DFT results

omeiite (OsAs2) (space group Pnnm)
functional: GW (G0W0 from LDA)
theoretical energy band gap: 0.91 eV
observed: band gap 0.9 eV (powder, 300 K, optical reflectance)

Sn3S5Se (space group P3m1)
functional: PET-OMAD-S+D3(BJ) (machine-learned potential)
c<sub>44</sub>: 16.17 GPa
Poisson's ratio (Voigt–Reuss–Hill average): 0.260

willemite-II trisilicon tetranitride, under biaxial strain of -1.5% in the (111) plane
functional: PBE
static ε<sub>r</sub>: 9.5
observed: unstrained Si3N4 (amorphous): static permittivity 7.5 (298 K)

hexagonal MgTiInC (magnesium titanium indium carbide) (space group #187)
functional: SevenNet-l3i5 (machine-learned potential)
c<sub>44</sub>: 12.95 GPa
Poisson's ratio (Voigt–Reuss–Hill average): 0.323
isotropic aggregate V<sub>P</sub>: 4.668 km/s
aggregate shear-wave velocity V<sub>S</sub>: 2.389 km/s
θ<sub>D</sub>^el: 312.2 K

Ag2YInTe4 (space group I-4)
functional: revPBE
conduction-band effective mass: 0.22 m0

spinel Mg<sub>2</sub>VO<sub>4</sub>, ferromagnetic
functional: LAK
total magnetic moment per atom: 0.14 μ_B/atom

rhombohedral Ba<sub>2</sub>BiTaO<sub>6</sub> (barium bismuth tantalum oxide) (space group #148), under biaxial strain of -1% in the (0001) plane
functional: GW (G0W0 from PBE)
theoretical smallest valence-to-conduction band gap at the same k-point: 3.567 eV
observed: Ba2BiTaO6 (R-3): band gap 3.2 eV (film, 40 nm, optical absorption)

trigonal ordered Mg<sub>0.5</sub>Zn<sub>0.5</sub>Te (space group #156), under biaxial strain of +2.4% in the (0001) plane
functional: PBEsol
lattice constant a: 4.500 Å
unit-cell edge length c: 21.54 Å
mass density: 4.548 g/cm^3
average nearest-neighbour interatomic distance: 2.698 Å
distance from magnesium to the closest atom in its first coordination shell: 2.767 Å
distance from Mg to its farthest first-shell neighbor: 2.799 Å

B2 MgAu
functional: PBEsol
remark: without LO-TO splitting
ω<sub>max</sub>(Γ): 206 cm⁻¹

hexagonal octalithium silicate (Li<sub>8</sub>SiO<sub>6</sub>) (space group #185)
functional: HSE06@PBE
theoretical energy band gap: 6.36 eV

hexagonal intermetallic Mg<sub>2</sub>LaMn<sub>9</sub> (space group #194)
functional: PBE
enthalpy of formation: 0.21 eV/atom

Mg2SbI (space group R3m)
functional: LDA+SOC
theoretical energy band gap: 0.00 eV

WS2, sheet, +1% biaxial strain in its plane
functional: PBE
lowest optical phonon frequency at Γ (imaginary shown as negative): 283.8 cm⁻¹

trigonal ordered Mg<sub>0.5</sub>Cd<sub>0.5</sub>SnO<sub>2</sub> (space group #156)
functional: PBEsol
mass density: 5.610 g/cm^3
average nearest-neighbour interatomic distance: 2.145 Å
lattice constant a: 3.435 Å
unit-cell edge length c: 12.69 Å
average distance from the Sn site to its 4 nearest neighbors: 2.322 Å

orthorhombic FeBiI (iron bismuth iodide) (space group #31), -2.25% uniaxial deformation along [001]
functional: PBEsol
total magnetic moment per atom: 0.53 μ_B/atom

orthorhombic diniobium pentoxide (Nb<sub>2</sub>O<sub>5</sub>) (space group #25)
functional: PBE
atomic volume: 12.8 A^3/atom
observed: Nb2O5 (C2/c): volume 11.91 Å³/atom (diffraction)